DFT results

With r2SCAN, we obtain for Rb2Be2MnS4 (C2/c) a net moment of 0.00 μB per atom.
Calculations on HfMo5Si4 (Amm2) with PBE yield a net moment of 0.00 μB per atom.
Calculations on Y3Pt4Si4 (Immm) with r2SCAN yield a volume of 18.5 Å³ per atom.
With r2SCAN, we obtain for gamma-Cu3Sn (Fm-3m) a net moment of 0.00 μB per atom.
With a fit to the RPA's screening (on r2SCAN's bands), we obtain for BeB2C2 (Cc) an inverse range of the screening of 1.42 Å⁻¹.
With r2SCAN, we obtain for BaPa2O6 (P-3m1) a volume of 14.8 Å³ per atom.
With r2SCAN+rVV10, we obtain for GeTe (R-3m) a volume of 28.5 Å³ per atom. Measurements on GeTe (Fm-3m) find a volume of 27.27 Å³/atom (diffraction).
With r2SCAN, we obtain for GaAlTe5 (I-4) an energy of formation of -0.35 eV per atom.
With AFQMC on cohesion (with the RPA's size correction), we obtain for GeBr2 (Pmn21) a cohesive energy by AFQMC of 2.84 eV per atom and a share of the cohesive energy that comes from correlation of 51 %.
With PBE, we obtain for Ba2PbMnO6 (Fm-3m) a volume of 14.1 Å³ per atom.
With HSEsol, we obtain for BaAg2SnSe4 (I222) an energy of formation of -0.86 eV per atom.
With HSE06, we obtain for TlMgCl3 (Cmcm) a calculated least direct gap of 4.75 eV.
With r2SCAN, we obtain for Bi2O2S (I4/mmm) an energy of formation of -1.04 eV per atom.
Calculations on CeTi2N4 (Cmcm) with PBE yield a net moment of 0.00 μB per atom.
Calculations on CsFeO2 (P41212) (element: Fe) with PBEsol+U+V yield a mean U by linear response of 6.66 eV, a mean V to the ligands by linear response of 1.82 eV and a d share of the valence-band top by PBEsol+U+V of 12 %.
Calculations on TlPd2S3 (P-3m1) with PBE yield a volume of 22.7 Å³ per atom.
With r2SCAN, we obtain for MoFeP2 (P63/mmc) a shear modulus of 132 GPa and a Young's modulus of 322 GPa.
With r2SCAN+rVV10, we obtain for Zr4Se9S3 (Pm) (gap: HSE06, wavelength: 589, thickness: 500) a calculated Kane energy of the transition across the least direct gap of 0.00 eV.
Calculations on TlOsO3 (R-3) with vdW-DF-cx yield a volume of 16.3 Å³ per atom.
Calculations on Tl2Cd3Te4 (P-4m2) with r2SCAN+rVV10 yield a net moment of 0.00 μB per atom.
With DD-r2SCANH with spin-orbit coupling, we obtain for LuOCl (Amm2) an excess of the least direct gap over the band gap by DD-r2SCANH of 0.00 eV.
With LDA, we obtain for Nb5Al3B (P63/mcm) (compare: mixture) a volume in LDA of 15.26 Å³ per atom and a formation energy in LDA of -0.401 eV per atom.
Calculations on rock-salt CoO (Fm-3m) with r2SCAN yield a calculated least direct gap of 1.41 eV.
Calculations on chalcopyrite AgInS2 with r2SCANh yield an energy of formation of -0.61 eV per atom.